DFT results

Ta8N [P42/mnm] by PBEsol+SOC => calculated band gap 0.00 eV
Mn$_{3}$AsCl$_{2}$Br [Pm], -1% biaxial strain in the (010) plane by PBEsol => net magnetic moment 2.06 μB per atom
MnRb$_{3}$Cl$_{5}$ [I4/mcm] by PBEsol => shear modulus (Hill average) 7.91 GPa, Young's modulus (Hill average) 20.00 GPa, elastic constant C11 20.45 GPa, elastic constant C12 8.36 GPa, elastic constant C13 11.84 GPa, elastic constant C33 23.58 GPa
SbGaSeTe$_{2}$ [R3m] by vdW-DF-C09 => lowest optical phonon at the zone centre (negative if imaginary) 45.46 cm⁻¹
Mo2SSe3 [P3m1] by rev-vdW-DF2 => elastic constant C33 51.66 GPa, elastic constant C44 17.28 GPa, Poisson's ratio (Hill average) 0.213
Au$_{2}$Pd$_{10}$SeS [I4/mmm], -1% uniaxial strain along [001] by r2SCAN => lattice constant a 5.663 Å, lattice constant c 13.91 Å, density 11.68 g/cm³, mean distance to the nearest neighbour 2.565 Å, shortest distance from Se to its first shell of neighbours 2.507 Å, longest distance from Se to its first shell of neighbours 2.507 Å
Mo$_{2}$BaO$_{4}$ [Imma] by PBEsol+DMFT => largest lasting moment of a d shell in the paramagnet 2.537 μB, largest instantaneous moment of a d shell 2.769 μB
Al2Ge2O7 [C2/c] by rigid-ion Morse (force field) => volume 11.4 Å³ per atom [measured: volume 11.39 Å³/atom (diffraction)]
CuTiSc$_{2}$ [P4/mmm], -1.5% uniaxial strain along [001] by PET-MAD-S 1.6 (machine-learned potential) => volume 18.9 Å³ per atom
AuMgSb [P6$_{3}$mc] by HSE03 => calculated band gap 0.00 eV
Ga$_{4}$BP$_{5}$ [R3m], at 9 GPa by PBEsol => calculated smallest direct gap 0.797 eV
Y2Co4In3 [P-3m1] by PBEsol+SOC => net magnetic moment 0.34 μB per atom
Co$_{2}$Ni [Fd-3m], on the lattice of RhCo2 by BEEF-vdW => calculated band gap 0.00 eV
Au$_{3}$Pt$_{5}$ [R-3m] by SevenNet-0 (machine-learned potential) (remark: without LO-TO splitting) => highest zone-center phonon frequency 135 cm⁻¹
GaTi$_{8}$N$_{4}$ [I4/m] by SCAN+rVV10 => density of states within about 0.4 eV of the Fermi level 0.514 states/eV per atom
MoIr8 [I4/mmm] by GFN1-xTB (tight binding) (remark: without LO-TO splitting) => highest zone-center phonon frequency 156 cm⁻¹